We ran r2SCAN+rVV10 on KLi2DyI6 (R3) and found that its formation energy per atom is -1.50 eV per atom.
When AlIr2Sc6 (No. 71) is calculated with r2SCAN meta-GGA, the formation energy per atom is -0.67 eV per atom.
When Ta2CaO6 (No. 155) is calculated with r2SCAN meta-GGA, the formation energy per atom is -3.22 eV per atom.
We ran r2SCAN meta-GGA on BeV3 (No. 223) and found that its formation energy per atom is -0.03 eV per atom.
When Co2Ba2O5 (No. 15) is calculated with PBE+U, the formation energy per atom is -2.01 eV per atom.
When spinel Co2MgO4 is calculated with r2SCAN+U, the formation energy per atom is -1.78 eV per atom.
When Mn2BaGeAs (No. 123) is calculated with r2SCAN meta-GGA, the formation energy per atom is -0.71 eV per atom.
We ran r2SCAN meta-GGA on B2 AlY and found that its formation energy per atom is -0.44 eV per atom.
We ran r2SCAN meta-GGA on HfTi3As2 (Pmn21) and found that its formation energy per atom is -0.96 eV per atom.
We ran DFT (PBE) on DyPd2Sb (Fm-3m) and found that its formation energy per atom is -0.85 eV per atom.
Experimentally, GdTe3 (Cmcm) has a formation enthalpy of -385.9 kJ/mol (298 K, EMF of concentration cells against a GdTe electrode). When GdTe3 (No. 63) is calculated with r2SCAN+rVV10, the formation energy per atom is -1.09 eV per atom.
We ran HSE06 hybrid DFT on FeOF (No. 157) and found that its formation energy per atom is -2.11 eV per atom.
We ran r2SCAN meta-GGA on Ni2MgB2 (No. 65) and found that its formation energy per atom is -0.20 eV per atom.
In the lab, UAl4 (Imma) shows a formation enthalpy of -124.7 kJ/mol (298 K, adiabatic calorimetry). When UAl4 (Imma) is calculated with DFT (PBE), the formation energy per atom is -0.11 eV per atom.
We ran r2SCAN+U on GaCoSr2O5 (No. 1) and found that its formation energy per atom is -2.38 eV per atom.
We ran r2SCAN meta-GGA on YNiPdSn (F-43m) and found that its formation energy per atom is -0.63 eV per atom.
When C2NSCl2F (P212121) is calculated with r2SCAN+D4, the formation energy per atom is -0.17 eV per atom.
When EuCa3H8 (No. 65) is calculated with r2SCAN meta-GGA, the formation energy per atom is -0.64 eV per atom.
When MnNaRb2Cl6 (No. 139) is calculated with r2SCAN+U+rVV10, the formation energy per atom is -1.87 eV per atom.
We ran r2SCAN+rVV10 on La2Ba4SiTe5 (No. 164) and found that its formation energy per atom is -1.82 eV per atom.
In experiments on Ga2O3 (β, monoclinic, C2/m), the formation enthalpy is -2.2576 eV/atom. When Ga2O3 (No. 11) is calculated with r2SCAN+U, the formation energy per atom is -2.16 eV per atom.
When HfTl2Br6 (No. 128) is calculated with r2SCAN+rVV10, the formation energy per atom is -1.36 eV per atom.
When Ti2La2O7 pyrochlore is calculated with r2SCAN meta-GGA, the formation energy per atom is -3.58 eV per atom.
Measurements on MnF3 (C2/c) find a formation enthalpy of -1071 kJ/mol (298.15 K). When MnF3 (No. 15) is calculated with PBE+U, the formation energy per atom is -2.79 eV per atom.